{"formula": "WS2", "sg": "P63/mmc", "case": "-2.4% biaxial strain in the (0001) plane", "xc": "PBE0@PBE", "calculated VBM–CBM gap [eV]": 2.05, "observed": "unstrained WS2 (2H, P63/mmc): band gap = 1.35 eV (bulk)"}
{"formula": "Zr3GeO8", "sg": "I-42m", "case": "ε_biax = -1.6% in the (001) plane", "xc": "HSE06@PBE", "calculated VBM–CBM gap [eV]": 6.15}
{"formula": "HfZrSnS6", "sg": "P3m1", "xc": "HSE06@PBE", "calculated VBM–CBM gap [eV]": 1.75}
{"formula": "GeSnO4", "sg": "Cmmm", "xc": "DFT (PBEsol)", "calculated VBM–CBM gap [eV]": 0.93}
{"formula": "Ti2WMoSi4", "sg": "Pm", "case": "+1% biaxial strain in the (001) plane", "xc": "DFT (PBE)", "calculated VBM–CBM gap [eV]": 0.00}
{"formula": "Ga3AsSb2", "sg": "P3m1", "case": "ε_biax = +2% in the (0001) plane", "xc": "PBE+D4", "calculated VBM–CBM gap [eV]": 0.00}
{"formula": "GaAlO3", "sg": "R32", "xc": "HSE06@PBE", "calculated VBM–CBM gap [eV]": 5.84, "observed": "GaAlO3 (alloy, R-3c): band gap = 6.45 eV (film, XPS energy-loss onset)"}
{"formula": "Pb4Se3Te", "sg": "C2/m", "xc": "mBJ", "calculated VBM–CBM gap [eV]": 0.92}
{"formula": "Heusler LiAg2In", "sg": "Fm-3m", "case": "-1% uniaxial strain along [111]", "xc": "r2SCAN meta-GGA", "calculated VBM–CBM gap [eV]": 0.00}
{"formula": "Zn3SeTe2", "sg": "P3m1", "xc": "DFT (PBE)", "calculated VBM–CBM gap [eV]": 0.54}
{"formula": "Li2GeMoS6", "sg": "R-3", "xc": "r2SCAN meta-GGA", "calculated VBM–CBM gap [eV]": 0.00}
{"formula": "aluminum phosphate", "sg": "I-4", "case": "under biaxial strain of -2.25% in the (001) plane, other dimensions fixed", "xc": "HSE06@PBE", "calculated VBM–CBM gap [eV]": 7.83, "observed": "unstrained AlPO4 (phase not stated): optical gap = 8.1 eV"}
{"formula": "K3In3Bi2", "sg": "P-6m2", "xc": "r2SCAN meta-GGA", "calculated VBM–CBM gap [eV]": 0.00}
{"formula": "Ge2SSe", "case": "2D slab", "xc": "DFT (PBE)", "calculated VBM–CBM gap [eV]": 1.06}
{"formula": "GaIn2BN4", "sg": "Cm", "case": "external pressure of 4 GPa", "xc": "HSE06@PBE", "calculated VBM–CBM gap [eV]": 1.38}
{"formula": "TiSi2C3", "sg": "P3m1", "case": "external pressure of 5 GPa", "xc": "DFT-LDA", "calculated VBM–CBM gap [eV]": 0.00}
{"formula": "CaBaZr2O6", "sg": "P4/mmm", "xc": "r2SCAN meta-GGA", "calculated VBM–CBM gap [eV]": 3.81}
{"formula": "Co3Ni2Si10", "sg": "Immm", "xc": "r2SCAN meta-GGA", "calculated VBM–CBM gap [eV]": 0.00}
{"formula": "rutile MgF2", "sg": "P42/mnm", "xc": "LDA (VWN)", "calculated VBM–CBM gap [eV]": 6.76, "observed": "band gap = 12.0 eV"}
{"formula": "Mg4MnO5", "sg": "I4/mmm", "case": "ε_biax = -1% in the (001) plane", "xc": "DFT (PBEsol)", "calculated VBM–CBM gap [eV]": 0.00}
{"formula": "SnSi9", "sg": "R3m", "case": "on the lattice of GeSi9", "xc": "DFT (PBE)", "calculated VBM–CBM gap [eV]": 0.00}
{"formula": "SiGe", "sg": "P3m1", "case": "under biaxial strain of +3.6% in the (0001) plane, other dimensions fixed", "xc": "B3PW91", "calculated VBM–CBM gap [eV]": 1.12, "observed": "Si0.5Ge0.5 (alloy, amorphous): optical gap = 1.45 eV (film, hydrogenated a-Si,Ge:H, about 50 at.% Ge, glow discharge, Tauc plot)"}
{"formula": "Co3Fe", "sg": "Pm-3m", "case": "in the Pt3Fe lattice", "xc": "DFT (PBE)", "calculated VBM–CBM gap [eV]": 0.00}
{"formula": "PbSnSTe", "sg": "Pmm2", "case": "ε_biax = +0.5% in the (001) plane", "xc": "r2SCAN meta-GGA", "remark": "doubtful: the k-points may have missed a band edge, or a crossing of bands", "calculated VBM–CBM gap [eV]": 0.19}